Computed values

r2SCAN gives cubic CsK₃AuCl₃ [Pm-3m] (ε_biax = +3% in the (111) plane) a volume per atom of 37.2 Å3/atom. HSE06+D3(BJ) gives monoclinic Bi₂OTe₂ [C2/m] an effective mass of electrons of 0.14 m_0. r2SCAN predicts that tetragonal BaScGeF [P4/nmm] (ε_biax = -1% in the (110) plane) has a unit cell dimension a of 4.661 Å, a length of lattice vector c of 9.207 Å, a crystal density of 4.550 g cm⁻³, an average nearest-neighbor distance of 2.695 Å, a shortest F–neighbor distance in the first coordination shell of 2.676 Å and a d_max from F to its first coordination shell of 2.676 Å. PBEsol predicts that orthorhombic WSnO₄ (ε_biax = +1.5% in the (100) plane) (remark: without LO-TO splitting) has a highest optical phonon frequency at Γ of 950 cm^-1. Experimentally, unstrained WSnO4 (Pnna) has a highest zone-centre phonon of 778 cm⁻¹ (powder, micro-Raman spectroscopy).